Computed values

We ran HSE06 on the barium cobalt silver nitride Ba₂CoAgN (P4/mmm, #123) (remark: without LO-TO splitting) and found that its highest-frequency Γ mode without LO–TO splitting is 736 cm^-1. Measurements on Pb2FeTaO6 (alloy, R3m) find an ordered moment of 3.08 μB (for Fe, 10 K, neutron powder diffraction). When the lead iron tantalum oxide Pb₂FeTaO₆ (Pmm2, #25) is calculated with mBEEF (remark: not the ground state), the max. atomic spin moment m_s is 4.139 μB. When ordered Ge₀.₇₅Si₀.₂₅ (P2₁/m, #11) (+1% biaxial strain in the (001) plane) is calculated with r2SCAN (remark: without LO-TO splitting), the highest-frequency Γ mode without LO–TO splitting is 463 cm^-1. We ran HSE06 on the strontium zirconium selenide SrZrSe₃ (Pnma, #62) and found that its calculated minimum direct energy gap is 0.903 eV. We ran mTASK on Al₇As₄Sb₃ (R3, #146) (+2.4% uniaxial strain along [0001], other dimensions held) and found that its directional harmonic mean hole mass ⟨1/m_h*⟩⁻¹ is 0.290 m_e. We ran PET-OMat-S (machine-learned potential) on InV4NiSe8 (F-43m) and found that its bulk modulus B_0 is 54 GPa. When the barium titanium arsenide BaTiAs₂ (P6₃/mmc, #194) is calculated with LDA, the N(E) within ~0.2 eV of E_F is 0.291 states/eV per atom. We ran PBEsol on Y₂Fe₈SiGe (Immm, #71) and found that its atomic volume is 14 Å3/atom. We ran revM06 on In2Si2O7 (Fd-3m) (+2% biaxial strain in the (001) plane) and found that its calculated band-gap energy is 5.6 eV. When BaAs₂O₄ (R3̄m, #166) is calculated with MACE-MPA-0+D3(BJ) (machine-learned potential), the minimum optical phonon frequency ω_min at the Γ point (imaginary modes negative) is -201.3 cm^-1. We ran vdW-DF-cx+U on CdMnS2 (Cm) and found that its max. atomic spin moment m_s is 4.550 μB. We ran r2SCAN on intermetallic FeNi₃Pt₄ (I4/mmm, #139) and found that its total magnetic moment per atom is 0.9 μB/atom.